indium(III) antimonide by SCAN (remark: without LO-TO splitting) → top optical phonon 155 cm⁻¹ [observed: highest zone-centre phonon 180 cm⁻¹ (zinc blende, Raman spectroscopy)]
hexagonal Mg4As2S (#187), P-6m2 configuration, 100% heteroatomic pairs by GGA-PBEsol → volume 26 Å³ per atom
Na2Li2OTe (R-3m) by GGA-PBEsol → energy of formation -0.9 eV per atom
trigonal ordered In0.5Sc0.5N (#156), P3m1 configuration, 12% heteroatomic pairs by DFT-LDA → energy relative to the P3m1 order with 25% unlike pairs -19.99 meV/atom
Ga4PAs3 (P3m1), at 1.5 GPa by GW (G0W0@PBE) → calculated band gap 1.3 eV [observed: Ga4PAs3 (alloy, F-43m): band gap 1.72 eV (film, photoluminescence)]
1T-HfS2 (P-3m1) by DFT-LDA → calculated smallest direct gap 1.656 eV
trigonal ordered Ga0.75Al0.25As (#156) by PBE+D3(BJ) → volume 23 Å³ per atom
tetragonal aluminium niobate (#115) by GGA-PBE (remark: doubtful) → hole mass (harmonic mean over directions) 1.062 m_e
BaPd2Sb2 (P4/mmm) by r²SCAN → lowest optical phonon at the zone centre (negative if imaginary) 46.60 cm⁻¹
antimony triiodide, two-dimensional crystal by GGA-PBE → mean electron mass 0.49 electron masses
zinc-blende Sn0.5Ge0.5 by DFT-LDA (remark: doubtful) → density of states within about 0.2 eV of the Fermi level 0.041 states/eV per atom
tetragonal ordered Ba0.5Sr0.5ZrO3 (#123), (001) plane strained biaxially by +3% by TPSS (remark: doubtful) → hole mass (harmonic mean over directions) 1.318 m_e
ZrGeSiO6 (P2) by GGA-PBE → mean electron mass 0.79 electron masses
rhombohedral Ga4Cl7 (#166) by GGA-PBEsol → calculated band gap 2.8 eV
trigonal ordered Ge0.75Si0.25 (#164), ε_[0001] = +1.6%, uniaxial by RPBE → volume 24 Å³ per atom
CsCr2P2 (I4/mmm) by r²SCAN → volume 24 Å³ per atom